First-principles data

Formula & Space group & expt. & Functional & Result \\
\hline
Y$_{4}$PSe$_{3}$ & I4/mmm & - & DFT-r2SCAN & heat of formation -2.03 eV/atom \\
TlGaF4 & C2/c & - & DFT-HSE06 & heat of formation -2.51 eV/atom \\
CsNi$_{2}$P$_{2}$ & I4/mmm & - & DFT-r2SCAN & crystal density 4.95 g/cm³; cohesive energy of the solid 3.93 eV/atom; electronic density of states at the Fermi level N(E$_{F}$) 0.43 per eV per atom \\
LaTiNbO6 & Pna21 & - & r²SCANh & calculated direct gap E$_{g}$^dir 4.24 eV; crystal density 5.54 g/cm³ \\
Li2TcN3 & Cmc21 & - & DFT-HSE06 & calculated direct gap E$_{g}$^dir 2.70 eV \\
HfMoSb4 & Cm & - & PBEsol, Reuss's bound at 300 K & PBEsol Reuss bulk modulus K$_{R}$ at 300 K 96 GPa \\
chromium(II) selenide & P4/nmm & CrSe (P63/mmc): ordered moment = 2.9 μB (powder, for Cr, in the basal plane, neutron diffraction) & r²SCAN+rVV10 & site magnetic moment (max.) 3.39 μB; magnetic polarization J 0.00 T; energy of the lowest non-ferromagnetic order relative to the ferromagnetic state -111 meV per magnetic atom \\
OsB & P-6m2 & - & DFT-HSE06 & calculated energy gap 0.00 eV \\
Y$_{4}$CdCl$_{12}$ & C2/m & - & DFT-HSE06 & calculated direct gap E$_{g}$^dir 1.84 eV \\
Mg$_{2}$IrH$_{3}$ & Cmc2$_{1}$ & - & r²SCAN+rVV10 & crystal density 5.98 g/cm³; energy relative to competing phases -5 meV atom⁻¹; cohesive energy of the solid 3.47 eV/atom \\
bismuth oxide & P-3m1 & Bi2O3 (P-421c): volume = 16.88 Å³/atom (diffraction) & DFT-r2SCAN & volume per atom 24.4 Å^3/atom \\
Na20Sr6P3 & P-3 & - & DFT-r2SCAN & heat of formation -0.26 eV/atom \\